DFT results

1. half-Heusler TiCoSb (space group F-43m, No. 216): rVV10 ΔHf -0.56 eV/atom
2. V5Ge3 (vanadium germanide) (space group I4/mcm, No. 140): RPBE ΔHf -0.35 eV/atom [experimental value: formation enthalpy = -331.8 kJ/mol (tetragonal, 298 K)]
3. Y-Au compound YAu2 (space group I4/mmm, No. 139): r2SCAN, corrected for spin-orbit coupling ΔHf -0.93 eV/atom [experimental value: formation enthalpy = -0.8768 eV/atom (high-temperature direct synthesis calorimetry)]
4. orthorhombic Ba2SiO4 (space group Pnma): RPBE ΔHf -2.81 eV/atom [experimental value: formation enthalpy = -2287.8 kJ/mol (298 K)]
5. SbTeI (space group C2/m, No. 12): r2SCAN-L ΔHf -0.26 eV/atom [experimental value: formation enthalpy = -55.9 kJ/mol (at 298 K, by electromotive force measurements)]
6. InF3 (indium fluoride) (space group R-3c, No. 167): RPBE ΔHf -2.42 eV/atom [experimental value: formation enthalpy = -1189.9 kJ/mol (298 K)]
7. alpha-ThC2 (space group C2/c, No. 15): BEEF-vdW, with its ensemble's spread ΔHf -0.30 eV/atom [experimental value: formation enthalpy = -117.2 kJ/mol (monoclinic, 298 K)]
8. K2EuSiSe5 (space group P21/c, No. 14): optB86b-vdW ΔHf -1.14 eV/atom
9. tetragonal Cr5Si3: HSE06+D3 ΔHf -0.12 eV/atom [experimental value: formation enthalpy = -64 kcal/mol (298 K)]
10. eta-TiNi3: rVV10 ΔHf -0.49 eV/atom [experimental value: formation enthalpy = -140.16 kJ/mol (298 K)]
11. FeSi-type OsSi (space group P213): r2SCAN ΔHf -0.39 eV/atom [experimental value: formation enthalpy = -0.338 eV/atom (298 K)]
12. BaZnF4 (barium zinc fluoride) (space group Cmc21, No. 36): PBE ΔHf -3.10 eV/atom
13. haydeeite (Cu3Mg(OH)6Cl2): BLYP ΔHf -1.06 eV/atom
14. NaBa2Cu3S5 (sodium barium copper sulfide) (space group C2/m, No. 12): BLYP ΔHf -1.05 eV/atom
15. rock-salt SrO: r2SCAN ΔHf -2.98 eV/atom [experimental value: formation enthalpy = -589.1 kJ/mol (298 K)]
16. 2H-MoSe2: PBE+D3 ΔHf -0.68 eV/atom [experimental value: formation enthalpy = -234.2 kJ/mol, or -0.8091 eV/atom (powder, 298.15 K, fluorine-combustion calorimetry)]